Computed values

According to r2SCAN, BAl3SbAs3 [P3m1] has a DOS within ~0.2 eV of EF of 0.063 states/eV per atom, a modulus of rigidity (Hill average) of 38.81 GPa, an E_VRH of 99.06 GPa, an elastic stiffness coefficient c11 of 118.3 GPa, an elastic stiffness coefficient c12 of 52.20 GPa and an elastic stiffness coefficient c13 of 35.79 GPa.

At the PBEsol level, Nb2Co8NiTi [P3m1] shows an atomic volume of 12 Å3/atom.

At the AM05 level, CsSe3Cl [R3m] shows an atomic volume of 43 Å3/atom.

At the PBEsol level, CdZn4O5 [Immm] shows an atomic volume of 10 Å3/atom.

At the r2SCAN level, BaSrCuAsO [P-1] shows a harmonic mean of the directional hole effective masses of 0.363 m_0.

According to r2SCAN, LuCu3P2 [P-3m1] has an E_form of -0.6 eV/atom.

Experiment gives H8TiN2F6 (P-3m1) at ambient pressure a = 5.92, c = 4.702 Å (diffraction). According to HSE06+D3, H8TiN2F6 [P-3m1] (at 1 GPa) has a lattice parameter a of 5.866 Å, a c lattice constant of 4.628 Å, a theoretical density of 2.384 g/cm³, a ⟨dNN⟩ of 1.369 Å, a minimum first-shell distance around F of 1.868 Å and a relative volume variation of -2.748 %.

At the GAM level, CrRu8 [I4/mmm] shows a DOS within ~0.2 eV of EF of 1.286 states/eV per atom.

At the PET-OMat-S (machine-learned potential) level, Mn5Ge2 [C2/c] shows a θD^el of 354.9 K.

According to r2SCAN, ScNbP2 [P4/mmm] has an atomic volume of 17 Å3/atom.

According to r2SCAN, Cd5OTe4 [I-4m2] has a harmonic mean of the directional hole effective masses of 0.767 m_0.

According to vdW-DF2, RhCo6Pd [P-6m2] has a magnetization M of 1.4 μ_B/atom.

According to r2SCAN+D3(BJ), GaAl2Se3 [C2/m] (on the lattice of GaAl2Te3) has a computed E_gap of 1.5 eV.

According to HSE06, Ba4PBiO [I4mm] has a computed E_gap of 1.1 eV.

At the PET-OMAD-S (machine-learned potential) level, Cs2PdTeO6 [P-3m1] shows a bulk modulus B0 of 32 GPa.

At the HSE06 level, CaSiCl6 [R-3] shows an electron band mass of 1.65 m_0.